Simulation summary

PBE+D3(BJ) run on wurtzite aluminium antimonide finished: formation energy from the elements = -0.07 eV atom⁻¹; vs expt.: AlSb (F-43m): formation enthalpy -50.4 kJ/mol (298 K, tabulated standard enthalpy)
GGA-PBEsol run on Pd2NiPtGe4 (Pm), 1 + 1 superlattice finished: formation energy from the elements = -0.47 eV atom⁻¹
r²SCAN run on ordered Y3Al0.5Ga0.5C (Fm-3m), 1 + 1 superlattice finished: formation energy from the elements = -0.62 eV atom⁻¹
PET-MAD-S 1.6 (machine-learned potential) run on matlockite-type BaFBr (P4/nmm) finished: formation energy from the elements = -3.53 eV atom⁻¹
PBEsol+D3(BJ) run on Li2CuHgSb2 (P3m1), 3 + 3 superlattice (remark: doubtful: it includes the strain energy of another functional's geometry) finished: formation energy from the elements = -0.28 eV atom⁻¹
GGA-PBEsol run on Mg2SeSO2 (R3m), 1 + 1 superlattice finished: formation energy from the elements = -1.21 eV atom⁻¹
r²SCAN run on Fe2SiP (Pmc21) (remark: doubtful: it includes the strain energy of another functional's geometry) finished: formation energy from the elements = -0.22 eV atom⁻¹
PET-OMat-S (machine-learned potential) run on Re6GaIr (P4/mmm), 1 + 1 superlattice finished: formation energy from the elements = 0.10 eV atom⁻¹
GGA-PBEsol run on ordered In0.5Al0.5Sb (R3m) finished: formation energy from the elements = -0.08 eV atom⁻¹
DFT-LDA run on NbNBr, two-dimensional (2D) nanosheet (remark: doubtful: it includes the strain energy of another functional's geometry) finished: formation energy from the elements = -0.92 eV atom⁻¹
GGA-PBEsol run on HfScV2Al4Sb4 (C222), 1 + 1 superlattice finished: formation energy from the elements = -0.20 eV atom⁻¹
vdW-DF-C09 run on WVSeSTe2 (P3m1), 2 + 2 superlattice finished: formation energy from the elements = -0.47 eV atom⁻¹
revPBE+D3(BJ) run on Sn2Ge2S4Se3Te (P3m1), 2 + 2 superlattice (remark: doubtful: it includes the strain energy of another functional's geometry) finished: formation energy from the elements = -0.32 eV atom⁻¹
WC run on Ca2N (R-3m) (remark: doubtful: it includes the strain energy of another functional's geometry) finished: formation energy from the elements = -0.87 eV atom⁻¹
rVV10 run on MgZnPI (Pm), 1 + 1 superlattice (remark: doubtful: it includes the strain energy of another functional's geometry) finished: formation energy from the elements = -0.60 eV atom⁻¹
PET-OMAD-S (machine-learned potential) run on TiZrGe (Cmcm) finished: formation energy from the elements = -0.73 eV atom⁻¹